Computed values

Mo3S4Se2 (Cm, #8)
functional: PBE+D3(BJ)
ΔHf: -0.9 eV/atom

HfZrC2 (P4/mmm, #123)
functional: DFT (PBEsol)
DOS within ~0.4 eV of EF: 0.148 states/eV per atom

wurtzite ZnS, phosphorus substituting for sulfur, x_P = 12.5%
functional: hybrid DFT (HSE06)
remark: doubtful: the moment doesn't fit the electron count, so bands are partly filled on this k-mesh
calculated largest spacing between adjacent energy levels near the Fermi level: 2.364 eV
calculated E_gap (HOMO-LUMO): 0.000 eV
total spin magnetic moment of the cell: 0.850 Bohr magnetons
highest spin magnetic moment among all atomic sites: 0.232 Bohr magnetons
measured: undoped ZnS (2H, P63mc): band gap = 3.91 eV (2 K, gap at Gamma)

quartz (SiO2) (P3121, #152), (0001) face, 16.4 Å thick
functional: SCAN
remark: doubtful: it includes the strain energy of another functional's geometry
E_surf: 2.6 J/m^2
measured: SiO2 (quartz, P3121): mean surface energy = 0.78 J/m² (powder)

W (111) surface (Pm-3n, #223), 4.0 Å thick
functional: DFT (r2SCAN)
remark: doubtful: it includes the strain energy of another functional's geometry
E_surf: 3.8 J/m^2
measured: W (bcc, Im-3m): mean surface energy = 2.8 J/m²

Ta2N (P-3m1, #164), selenium substituting for nitrogen, 1 of 9 replaced
functional: PW91
remark: doubtful: it includes the strain energy of another functional's geometry
substitution energy E_sub: 5.4 eV

Ba2SnO4, thin film exposing the (001) face, with a thickness of about 13 Å
functional: DFT (PBEsol)
lattice constant a: 4.163 Å
avg. NN distance rNN: 2.257 Å
z_max − z_min of the atomic positions: 10.75 Å

Ga3BP4 (P-43m)
functional: DFT (LDA)
remark: doubtful: it includes the strain energy of another functional's geometry
excess enthalpy over a mechanical mixture of F-43m GaP and F-43m BP: 131.4 meV per atom

rutile MgF2 (001) surface, 6.0 Å thick
functional: HSE06@PBE
electron affinity χ: 1.6 eV

ScAuGe (P63mc), (11-20) surface, 4.4 Å film
functional: DFT (r2SCAN)
remark: doubtful: it includes the strain energy of another functional's geometry
E_surf: 1.3 J/m^2

InScZnO4 (11-20) surface (R3m, #160), 8.5 Å thick
functional: PBE0
ionization potential: 6.7 eV

Ni3Bi4 (001) surface (C2/m, #12), 11.1 Å thick
functional: DFT (PBE)
avg. NN distance rNN: 2.604 Å
vertical distance between the film's topmost and bottommost nuclei: 9.328 Å
minimum distance between any two atoms: 2.457 Å

Mg2SnS3 (010) surface (Immm, #71), 13.7 Å thick
functional: hybrid DFT (HSE06)
electron affinity χ: 3.0 eV

CaTe2 (Pa-3), As substituting for Te, 1 in 16
functional: DFT (r2SCAN)
total spin magnetic moment of the cell: 0.997 Bohr magnetons
highest spin magnetic moment among all atomic sites: 0.281 Bohr magnetons

rock-salt RbH (001) surface, 11.9 Å thick
functional: HSE06@PBE
ionization potential: 4.2 eV

In3Al2P5 (11-20) surface (R3m, #160), 6.1 Å thick
functional: DFT (PBE)
calculated Eg^dir: 0.775 eV
measured: In3Al2P5 (alloy, P63mc): band gap = 2.23 eV (nanostructure, 300 K, photoluminescence)

RuCoNi (P3m1, #156)
functional: vdW-DF-cx
DOS within ~0.2 eV of EF: 1.463 states/eV per atom
average band velocity magnitude at EF: 2.994 10⁵ m/s
near-EF spin polarization: -18.74 %
highest spin magnetic moment among all atomic sites: 1.210 Bohr magnetons

Sc2In2AlN5 (C2/m, #12), neutral vacant nitrogen site (next to 2 In and 4 Sc), 30-atom simulation cell
functional: DFT (r2SCAN)
remark: doubtful
total spin magnetic moment of the cell: 0.331 Bohr magnetons
highest spin magnetic moment among all atomic sites: 0.039 Bohr magnetons

CrMnO4 (P21/m, #11)
functional: DFT (r2SCAN)
highest spin magnetic moment among all atomic sites: 2.911 Bohr magnetons

InAlS3 (R32), Ge substituting for Al, 1 in 6
functional: HSEsol
calculated largest spacing between adjacent energy levels near the Fermi level: 0.973 eV
calculated E_gap (HOMO-LUMO): 0.000 eV

Ba3ZrTiSnO9 (Amm2, #38)
functional: DFT (LDA)
CBM effective mass: 1.79 m₀

InSc2BN4 (010) surface (Cm, #8), 5.2 Å thick
functional: HSEsol
remark: doubtful: the cells may differ in a second way, such as a distortion that only some of them made, so their differences needn't come from the stated change
calculated Eg^dir: 1.725 eV

TaW2 (Fmmm), Nb substituting for W, under -1.2% of biaxial strain in the (001) plane ({110} on the underlying cubic axes), 12.5% Nb
functional: PBE+rVV10L
DOS within ~0.4 eV of EF: 0.597 states/eV per atom

Sb2SeTe2 (C2/m, #12), bismuth substituting for tellurium (6-fold site), 1 of 12 replaced
functional: PET-OMAD-S+D3(BJ) (machine-learned potential)
substitution energy E_sub: 0.8 eV

Mg4Se3S (Pm-3m)
functional: DFT (PBE)
direction-averaged optical dielectric constant: 6.245

wurtzite MgSe (11-20) surface (P63mc, #186), 4.2 Å thick
functional: DFT (PBEsol)
ionization potential: 6.4 eV

HfO2 (P42/nmc), (100) surface, 8.9 Å film
functional: LAK
ionization potential: 5.4 eV

monoclinic Ag2Te (010) surface, 6.6 Å thick
functional: revPBE
ionization potential: 4.6 eV

InAlGa2As3Sb (Cm, #8)
functional: DFT (r2SCAN)
avg. distance from Ga to its 4 NNs: 2.531 Å
avg. distance from Al to its 4 NNs: 2.522 Å

NaAu2 (P63/mmc, #194)
functional: PBE+D3
DOS within ~0.4 eV of EF: 0.240 states/eV per atom

HfPtSe2Te2 (P3m1, #156), neutral vacant hafnium site, 24-atom simulation cell
functional: DFT (LDA)
DOS within ~0.4 eV of EF: 0.353 states/eV per atom

W4SeTe7 (P3m1, #156), neutral antisite selenium on the tellurium sublattice (site 6 of 7), 36-atom simulation cell
functional: r²SCAN+rVV10
calculated largest spacing between adjacent energy levels near the Fermi level: 0.561 eV
calculated E_gap (HOMO-LUMO): 0.561 eV